Calculated properties

crystal & symmetry & case & functional & remark & result & experiment \\
\hline
CoNiGeSi & Pm & under biaxial strain of -0.5% in the (001) plane & DFT (PBEsol) & - & density of states within about 0.2 eV of the Fermi energy 0.351 states/eV per atom; strain energy E_s 0.612 meV per atom; mean biaxial stress (tension positive) -1.529 GPa & - \\
CsO2I & C2/c & - & MACE-MPA-0 (machine-learned potential) & - & lowest zone-centre optic mode frequency (negative when imaginary) 34.64 1/cm & - \\
LaCu5 & F-43m & - & PET-OMAD-S (machine-learned potential) & - & average volume per atom 14.8 Å³ per atom & - \\
Li2Ba2PBi & P-6m2 & - & hybrid DFT (HSE06) & - & density ρ 5.008 g/cm³; ⟨d_NN⟩ 2.978 Å; lattice parameter a 4.748 Å; c 8.976 Å; mean P-site bond distance (CN = 3) 2.741 Å & - \\
β-TaNO & P21/c & +2.25% shear strain between [001] and [010] & DFT (PBEsol) & - & strain energy E_s 1.930 meV per atom; shear stress 2.596 GPa & - \\
Mn5Fe2Ni7 & P4/mmm & - & DFT (PBEsol) & doubtful: the cell is unstable against strain in DFT & c11 182.7 GPa; c12 212.3 GPa; c13 148.8 GPa; c33 248.0 GPa; c44 111.5 GPa & - \\
Cr3MnSe8 & R-3m & - & OFR2 & - & net magnetic moment μ 0.82 μ_B/atom & - \\
NbNi8 & I4/mmm & - & DFT (PBEsol) & - & density ρ 9.423 g/cm³; ⟨d_NN⟩ 2.455 Å; lattice parameter a 7.484 Å; c 3.540 Å; mean Ni-site bond distance (CN = 12) 2.494 Å & - \\
HfTi5C4 & P3m1 & 12 GPa & hybrid DFT (HSE06) & - & calculated band gap 0.00 eV & - \\
CaTiH4 & R-3m & - & hybrid DFT (HSE06) & - & lowest zone-centre optic mode frequency (negative when imaginary) 173.7 1/cm & - \\
Pt5Cu3 & P4/mmm & - & DFT (PBEsol) & without LO-TO splitting & maximum zone-center phonon frequency (no LO-TO splitting) 237 1/cm & - \\
HgInAsSe & R3m & [1-100], [11-20] shear strain component = +3.38% & HLE16 & doubtful: so small a gap may close between the k-points & energy at which optical absorption first reaches 10 per micrometre 1.685 eV; power reflection coefficient at 589 nm 31.48 %; optical constant n at 589 nm 3.368; extinction coefficient κ (λ = 589 nm) 0.764; optical constant n at 193 nm 1.399; extinction coefficient κ (λ = 193 nm) 1.410 & - \\
TiNi5 & Cmmm & - & r2SCAN+rVV10 & - & enthalpy of formation -0.26 eV per atom & - \\
SnGeBi4Se8 & - & sheet & r2SCAN+rVV10 & doubtful & VBM depth below vacuum 5.80 eV & - \\
AuZn5 & P21/m & under biaxial strain of -1.5% in the (010) plane & DFT (r2SCAN) & - & density of states within about 0.4 eV of the Fermi energy 0.245 states/eV per atom; strain energy E_s 3.594 meV per atom; mean biaxial stress (tension positive) -1.895 GPa & - \\
L10 PtFe & - & - & LAK & not the ground state & net magnetic moment μ 0.00 μ_B/atom & net moment 1.7 μB/atom \\